First-principles data

Crystal; Symmetry; Case; lab value; Theory; Volume per atom [Å³ per atom]
Cu2Ga2STe3; C2; -; -; DFT-LDA; 24.0
lanthanum vanadate (LaVO4); I41/a; pressurized to 1.5 GPa; LaVO4 (P21/c) at ambient pressure: volume = 13.91 Å³/atom (diffraction); SCAN+rVV10; 13.2
Ca2Pd3Ge; R-3m; -; -; SevenNet-0 (machine-learned potential); 19.1
Ba2SrO3; Cmcm; -; -; HSE06 hybrid DFT; 19.2
chalcopyrite zinc tin nitride; -; -; -; SevenNet-l3i5+D3(BJ) (machine-learned potential); 13.6
lutetium titanate (Lu2Ti2O7); C2/m; uniaxially strained by -3% along [001]; -; DFT (PBEsol); 13.9
TaRuCo; P63/mmc; at 9 GPa; -; SG4; 13.1
La2Rh; R-3m; -0.8% biaxial strain in the (0001) plane; -; optB88-vdW; 32.5
kesterite Cu2ZnSnSe4; I-4; -; Cu2ZnSnSe4 (I-42m): volume = 22.93 Å³/atom (diffraction); r²SCAN+D3(BJ); 22.7
Ag4Cd2Si2SeS7; Pm; -; -; HSE06 hybrid DFT; 22.9
AlB2-type niobium diboride; -; -; -; PET-MAD-S 1.6 (machine-learned potential); 9.3
TiCr5; C2/m; -2.4% isotropic strain within the (010) plane; -; MACE-MPA-0 (machine-learned potential); 12.1